Simulation summary

Li2PtAl [F-43m, no. 216] / r2SCAN+SOC / V/N: 13.5 Å^3/atom [experiment: volume 13.47 Å³/atom (diffraction)]
LaAlSiO5 [C2/c, no. 15] / OFR2 / V/N: 11.4 Å^3/atom
CsHfTe2 [R3m, no. 160] / PET-OMat-S (machine-learned potential) / V/N: 34.9 Å^3/atom
Rb2LiCoCl6 [P-3m1, no. 164] / r2SCAN+rVV10 / V/N: 23.6 Å^3/atom
IrCu8 [I4/mmm, no. 139] / DFT (r2SCAN) / V/N: 11.9 Å^3/atom
Ta4Nb3 [C2/m, no. 12] / DFT (PBEsol) / V/N: 17.6 Å^3/atom
Zr3S5Te [P31m, no. 157] / r2SCAN+D3(BJ) / V/N: 24.7 Å^3/atom
NbW3 [Immm, no. 71] / hybrid DFT (HSE06) / V/N: 16.2 Å^3/atom
LaLuO3 [P3m1, no. 156] / DFT (PBEsol) / V/N: 14.3 Å^3/atom
2H-AlP / DFT (PBEsol) / V/N: 20.5 Å^3/atom
Ti6WAl5 [Cmmm, no. 65] / DFT (r2SCAN) / V/N: 16.1 Å^3/atom
Y6Rh4Zn5Au [Amm2, no. 38] / DFT (PBEsol) / V/N: 19.8 Å^3/atom